Computed values

[r2SCAN] WO3 (R3): mean atomic volume = 13.5 Å³/atom [experiment: WO3 (P21/c): volume = 13.22 Å³/atom (diffraction)]
[Boltzmann equation in PET-OMat, on a structure that the potential relaxed and DFT didn't] orthorhombic Ce2SbON (Cccm), temperature: 300: wave-like tunneling fraction of κ_L at 300 K from the Boltzmann transport equation with a machine learning potential = 3 %, Γ_4ph/Γ_total of heat-carrying modes (300 K, BTE, ML potential) = 11 %, Λ_50 at 300 K (phonon BTE, MLIP) = 17.1 nm